Calculated properties

| Formula | Symmetry | Case | Method | Remark | Calculated band gap Eg [eV] | measured |
|---|---|---|---|---|---|---|
| RbNaZnF₆ | P312 | constrained to the RbNaHgF₆ lattice | PBEsol | doubtful: a missing or small moment may come from starting with too little spin, or none | 0.00 | - |
| CaLaCd2 | Fm-3m | on the lattice of CaLaRh2 | PBEsol | - | 0.00 | - |
| Pb3SnS4 | R-3m | - | HSEsol+SOC | doubtful: the gap is so narrow that the bands may be crossed or inverted | 0.08 | - |
| Ag2GeMoN4 | I-4 | on the lattice of Na2GeMoN4 | DD-r²SCANH | - | 2.10 | - |
| InBNAs | R3m | applied [1-100]–[0001] shear of +1.5% | OFR2 | - | 0.00 | - |
| ScGaCO | R-3m | - | sX-LDA | - | 1.09 | - |
| wolframite-type GaTaO₄ | P2/c | (001) plane strained biaxially by +2.4%, remaining dimensions unchanged | evGW@r²SCAN | - | 5.85 | unstrained GaTaO4 (P2/c): band gap 4.61 eV (powder, diffuse reflectance) |
| Sr4AlGa3O10 | Fmm2 | - | r²SCAN+rVV10 | - | 2.63 | - |
| Ca₃ZnN₂O | P4/mmm | - | revM06 | - | 3.00 | - |
| TaTiSiC₃ | P3m1 | - | PBEsol+SOC | - | 0.00 | - |
| TaNbMo | Imma | constrained to the ZrNbMo lattice | HSE06 | - | 0.00 | - |
| Mg2CdZnO4 | P-4m2 | +0.5% uniaxial strain along [001] | LDA | - | 1.32 | - |
| YIn2GaN4 | P3m1 | on the lattice of ScIn2GaN4 | HSE06 | - | 1.89 | - |
| BaIr | R-3m | pressurized to 2 GPa | r²SCAN+D3(BJ) | - | 0.00 | - |
| Pb2NiN2 | I4/mmm | on the lattice of Ca2NiN2 | optB88-vdW | - | 0.00 | - |
| Cu₃AgCl₄ | I-42m | (001) plane strained biaxially by -0.8% | GW (G0W0 from HSE06) | - | 2.44 | - |
| Cd₃Pd | I4/mmm | - | BLYP | - | 0.00 | - |
| NbTi₅C₆ | P-3m1 | uniaxial strain ε = +1.5% along [0001] | HSE06 | - | 0.00 | - |
| CaMgSe₂ | Cmcm | constrained to the CaMgS₂ lattice | HSE06 | - | 3.22 | - |
| NbRhGe | F-43m | - | LDA | - | 0.59 | - |
| Na2CdHfSe2Te2 | Fmm2 | - | HSE06 | - | 1.62 | - |
| Ta₈Al | I4/mmm | (001) plane strained biaxially by +1% | LDA | - | 0.00 | - |
| Zn4IrCu | I4/mmm | - | PBEsol | - | 0.00 | - |
| MgZn₂S₂Te | Imm2 | uniaxial strain ε = -1.6% along [100] | WC | - | 0.88 | - |